When cubic zinc thallium fluoride ZnTlF3 [Pm-3m, No. 221] is calculated with PBEsol, the mean atomic volume is 13.9 Å3/atom.
When pyroxene-type BiGaO3 is calculated with r²SCAN, the ΔHf is -1.69 eV per atom.
When trigonal intermetallic Ta4W2Ti3 [P-3m1, No. 164] (on the lattice of Ta4W2Mo3) is calculated with MS0, the DOS near EF (about ±0.2 eV) is 1.362 states/eV per atom.
When tetragonal MoB (-0.8% biaxial strain in the (100) plane) is calculated with HSE06, the softest optical mode frequency at q = 0 (negative if unstable) is 173.3 1/cm.
We ran MACE-MPA-0 (machine-learned potential) on cubic cobalt aluminum silicide Co2AlSi [Fm-3m, No. 225] (+1.6% biaxial strain in the (110) plane) and found that its softest optical mode frequency at q = 0 (negative if unstable) is 209.7 1/cm.
We ran PET-OMAD-S (machine-learned potential) on tetragonal intermetallic Ta2Pt2In [I4/mmm, No. 139] and found that its GH is 30.36 GPa, its Young's modulus (Voigt–Reuss–Hill average) is 85.68 GPa, its elastic tensor component C11 is 211.6 GPa, its elastic tensor component C12 is 165.6 GPa, its elastic tensor component C13 is 149.4 GPa and its elastic tensor component C33 is 155.3 GPa.
We ran PBEsol on tetragonal scandium silver chromium oxide ScAgCr2O8 [I-4m2, No. 119] and found that its elastic tensor component C13 is 89.61 GPa, its elastic tensor component C33 is 218.6 GPa, its elastic tensor component C44 is 21.23 GPa, its VRH Poisson's ratio is 0.378, its longitudinal sound velocity vl (polycrystalline) is 5.880 km/s and its shear sound speed (polycrystalline) is 2.604 km/s.
We ran LDA on cubic BaZrO3 [Pm-3m, No. 221] (remark: without LO-TO splitting) and found that its highest-frequency Γ mode without LO–TO splitting is 524 1/cm. Experimentally, it has a highest zone-centre phonon of 516 cm⁻¹ (cubic perovskite, single crystal, infrared reflectivity with Kramers-Kronig analysis).